Simulation summary

Calculations on wakefieldite (YVO$_{4}$) (at 3 GPa) with PET-OMAD-S+D3(BJ) (machine-learned potential) yield a volume of 12.7 Å³/atom. Experimentally, YVO4 (I41/amd) at ambient pressure has a volume of 13.28 Å³/atom (diffraction).
Calculations on CdIn2SeTe3 (P1) with PET-OMat-S+D3(BJ) (machine-learned potential) yield a volume of 33.2 Å³/atom.
With optB88-vdW, we obtain for Sn$_{3}$WS$_{2}$Se$_{3}$ (P3m1, #156) a volume of 24.5 Å³/atom.
Calculations on Ca$_{2}$CdNSb (P4/mmm, #123) with DFT-r2SCAN yield a volume of 21.5 Å³/atom.
Calculations on NbTi3Si2Ge2 (Pm) with DFT-r2SCAN yield a volume of 15.5 Å³/atom.
With r2SCAN+SOC, we obtain for TiCu$_{2}$ (P6/mmm, #191) (using the TiAg$_{2}$ cell parameters) a density of states within about 0.2 eV of the Fermi energy of 0.919 states/eV per atom.
Calculations on Cu$_{2}$In (Fd-3m, #227) with rMS-RPBEl yield a volume of 14.7 Å³/atom.
Calculations on pyrite-type GeN$_{2}$ (+1.5% (001) biaxial strain, out-of-plane dimension fixed) with r2SCAN+D3(BJ) yield a calculated direct band gap of 3.157 eV.
With HSE06+D3(BJ), we obtain for Hf3PtSe8 (P-3m1) (+1.6% biaxial strain in the (0001) plane) (remark: without LO-TO splitting) an ω$_{max}$(Γ) of 246 cm^-1.
Calculations on ordered Ge$_{0.25}$Si$_{0.75}$ (P-3m1, #164) with GFN1-xTB (tight binding) (remark: without LO-TO splitting) yield an ω$_{max}$(Γ) of 449 cm^-1. When Ge0.25Si0.75 (diamond-type random alloy, Fd-3m) is measured, the highest zone-centre phonon is 502 cm⁻¹ (film, 300 K, Raman scattering).
Calculations on Hf$_{2}$TiSe$_{6}$ (R-3, #148) (+3% isotropic strain within the (0001) plane) with HSE06+D3(BJ) yield a calculated direct band gap of 1.068 eV, a ΔE vs. the undeformed cell of 18.69 meV atom⁻¹ and an avg. in-plane stress (+ = tension) of 4.200 GPa.
With vdW-DF3-opt2, we obtain for CuGaSeTe (I2$_{1}$2$_{1}$2$_{1}$, #24) (+2.4% isotropic strain within the (100) plane) a volume of 25.2 Å³/atom.
With PET-OMAD-S (machine-learned potential), we obtain for Y$_{3}$Rh$_{2}$Ag (P4/mmm, #123) (+1.5% isotropic strain within the (001) plane) (remark: without LO-TO splitting) an ω$_{max}$(Γ) of 186 cm^-1.
With HSE03, we obtain for CaFe$_{2}$S$_{4}$ (I4/m, #87) a total magnetic moment per atom of 0.00 μB/atom.
Calculations on FrPtF$_{6}$ (R-3m, #166) with r2SCAN-L yield a density of states within about 0.2 eV of the Fermi energy of 1.552 states/eV per atom.
With DFT-r2SCAN, we obtain for ordered W$_{0.25}$Mo$_{0.75}$ (P4/nmm, #129) a calculated energy gap of 0.00 eV.
With r2SCAN+SOC, we obtain for Cu$_{2}$Sn$_{2}$AsBiSb$_{2}$ (C2, #5) (remark: doubtful: it includes the strain energy of another functional's geometry) a ΔH$_{f}$ of 0.07 eV per atom.
Calculations on In2GaAlP4 (P3m1) with WC yield a calculated direct band gap of 0.673 eV.
With DFT-HSE06, we obtain for GaAl$_{2}$As$_{3}$ (P3m1, #156) (+0.8% isotropic strain within the (11-20) plane) a calculated direct band gap of 1.866 eV.
With DFT-HSE06, we obtain for Zr$_{6}$Ga$_{2}$FeN$_{3}$ (C2/m, #12) a density of states within about 0.4 eV of the Fermi energy of 0.309 states/eV per atom, a spin polarization ratio near the Fermi energy of 10.87 % and a maximum local spin moment of 3.013 Bohr magnetons.
With PET-OMAD-S+D3(BJ) (machine-learned potential), we obtain for Al$_{3}$GaP$_{2}$Sb$_{2}$ (C2, #5) a polycrystalline longitudinal sound velocity of 5.372 km s⁻¹, a S-wave velocity of the polycrystalline material of 2.956 km s⁻¹ and a θ$_{D}$ from elastic constants of 342.7 K.
Calculations on AgSb$_{3}$O$_{6}$ (P2/m, #10) (using the AgBi$_{3}$O$_{6}$ cell parameters) with MS-B86bl yield a density of states within about 0.2 eV of the Fermi energy of 0.239 states/eV per atom.
With DFT-PBEsol, we obtain for SrRhFeB$_{2}$ (I-4m2, #119) a lowest ω$_{opt}$(Γ) (< 0 if imaginary) of 101.7 cm^-1.
Calculations on Co4ZrTaSi4 (Cmmm) with DFT-HSE06 yield a volume of 12.7 Å³/atom.